{"formula": "rock-salt CdO", "case": "biaxially strained by -0.8% in the (001) plane", "expt.": "unstrained CdO (Fm-3m): volume = 12.95 Å³/atom (diffraction)", "xc": "r2SCAN meta-GGA", "atomic volume [Å^3/atom]": 13}
{"formula": "SbInPAs", "sg": "R3m", "case": "at 2 GPa", "xc": "HSE06 hybrid DFT", "DOS within ~0.2 eV of E_F [states/eV per atom]": 0.122}